- Mn2N (space group Pnnm), -1% biaxial strain in the (001) plane: PET-OMat-S (machine-learned potential) total energy per atom referenced to zero strain 1.997 meV atom⁻¹, average in-plane normal stress (+ tensile, − compressive) -3.288 GPa
- HgWO<sub>4</sub> (space group I4<sub>1</sub>/a, No. 88): DFT-r2SCAN volume per atom 13.2 A^3/atom; vs expt.: HgWO4 (C2/c): volume 13.47 Å³/atom (295 K, diffraction)
- Pb<sub>4</sub>GeS<sub>5</sub> (space group I4, No. 79): AM05 calculated band gap 0.64 eV
- Ta<sub>3</sub>Ag<sub>2</sub> (space group I4/mmm, No. 139): EAM (force field) (remark: doubtful: it relaxed to a cell whose proportions differ from the given one's by over 8%) B<sub>0</sub> 139 GPa
- Be<sub>2</sub>GeSiBi<sub>4</sub> (space group I-4, No. 82): PET-OMat-S (machine-learned potential) lowest zone-center optical phonon frequency (negative if imaginary) 51.50 cm^-1
- CdHfNbC (space group P2/m, No. 10): MACE-MPA-0 (machine-learned potential) lowest zone-center optical phonon frequency (negative if imaginary) 62.10 cm^-1
- Cu<sub>4</sub>In<sub>4</sub>Se<sub>7</sub>S (space group Imm2, No. 44), -3.6% strain along [010], no Poisson relaxation: DFT-r2SCAN average nearest-neighbor distance 2.401 Å, minimum first-shell coordination distance d<sub>min</sub> of In 2.512 Å, largest In–ligand distance in the first coordination shell 2.596 Å
- ScInN2 (space group Cm): MACE-MPA-0 (machine-learned potential) formation energy -0.81 eV/atom
- AlB<sub>2</sub>N<sub>2</sub>Sb (space group P3m1, No. 156), fixed AlB<sub>2</sub>N<sub>2</sub>As cell: BLYP calculated band gap 0.00 eV
- Mg3BeN2O (space group P4/mmm): DFT-HSE06 conduction-band effective mass 0.28 m₀
- hexagonal SrNiO<sub>3</sub>: rev-vdW-DF2 volume per atom 11.9 A^3/atom
- Co<sub>2</sub>B<sub>3</sub> (space group P6<sub>3</sub>/mmc, No. 194): DFT-PBEsol electronic density of states near the Fermi level (within about 0.2 eV) 0.489 states/eV per atom
- AuCu2Al3 (space group P4/mmm): SevenNet-0 (machine-learned potential) formation energy -0.24 eV/atom
- SnSiO<sub>4</sub> (space group P312, No. 149), under biaxial strain of -1.5% in the (0001) plane: SCAN+rVV10 conduction-band effective mass 0.59 m₀
- Rb<sub>2</sub>NaHoF<sub>6</sub> (space group I4/m, No. 87): DFT-HSE06 calculated band gap 7.65 eV
- MnGa<sub>2</sub> (space group P4/mmm, No. 123): DFT-r2SCAN calculated density 6.615 g/cc, average nearest-neighbor distance 2.524 Å, lattice parameter a 4.314 Å, lattice parameter c 2.622 Å, mean bond length between the Mn site and its 10 nearest neighbours 2.544 Å
- NiPS<sub>3</sub> (space group C2/m, No. 12), +3% strain along [100], no Poisson relaxation: DFT (LDA) (remark: doubtful: the gap is so narrow that the bands may be inverted) conduction-band effective mass 1.25 m₀
- CaFeOTe (space group P21/m), +2% biaxial strain in the (001) plane: TASK total magnetic moment per atom 0.00 μB/atom
- Hf3Br2Cl4 (space group P3m1): HSE06+D3 calculated direct band gap 2.135 eV, hole effective mass m<sub>h</sub>* harmonically averaged over directions 0.516 m₀
- MgC<sub>2</sub> (space group P4<sub>2</sub>/mnm, No. 136): r²SCANh calculated band gap 3.65 eV
- Sr<sub>3</sub>SnTe<sub>4</sub> (space group Pmm2, No. 25), under uniaxial strain of -1% in the [001] direction: DFT-PBEsol total energy per atom referenced to zero strain 0.524 meV atom⁻¹, applied uniaxial stress (σ > 0 for tension) -0.428 GPa
- PbSi<sub>6</sub>C<sub>3</sub>Ge<sub>4</sub> (space group Cm, No. 8): DFT-PBEsol calculated band gap 0.00 eV
- Hg<sub>5</sub>ZnSe<sub>5</sub>Te (space group Pmm2, No. 25): Stillinger-Weber (force field) (remark: without LO-TO splitting) highest-frequency Γ mode without LO–TO splitting 297 cm^-1
- Cs2LiCrH6 (space group P-3m1), spins alternating (0001) planes: revTPSS (remark: doubtful: it includes the strain energy of another functional's geometry) energy difference ΔE relative to the ferromagnetically initialised solution 0.07 meV per Cr atom
- CoNiFe<sub>6</sub> (space group Cmmm, No. 65), [010]–[100] shear strain: +4.5%: r²SCAN+rVV10 electronic density of states near the Fermi level (within about 0.2 eV) 0.586 states/eV per atom, spin polarization near the Fermi level -55.81 %, largest on-site spin moment 2.859 Bohr magnetons
- TiTaFeRh (space group F-43m): DFT-r2SCAN total magnetic moment per atom 0.40 μB/atom
- RhPdAs (space group P4/nmm): DFT-HSE06 B<sub>0</sub> 172 GPa
- Cs₂US₄ (space group I4/mmm): r²SCAN+D4 conduction-band effective mass 0.98 m₀
- Ge<sub>2</sub>Sn<sub>2</sub>STe<sub>3</sub> (space group Pmmm, No. 47): AM05 calculated band gap 0.00 eV
- W2Co8NiGa (space group P3m1): MACE-MPA-0 (machine-learned potential) formation energy 0.04 eV/atom
- Zn<sub>2</sub>Ge<sub>3</sub>O<sub>8</sub> (space group C2/m, No. 12): MACE-MPA-0 (machine-learned potential) formation energy -1.72 eV/atom
- C<sub>12</sub>H<sub>12</sub>Se<sub>4</sub> (space group C2/m, No. 12), at 4.5 GPa: HSE06+D3 calculated density 2.861 g/cc, average nearest-neighbor distance 1.241 Å, average first-shell bond length around the Se site 1.848 Å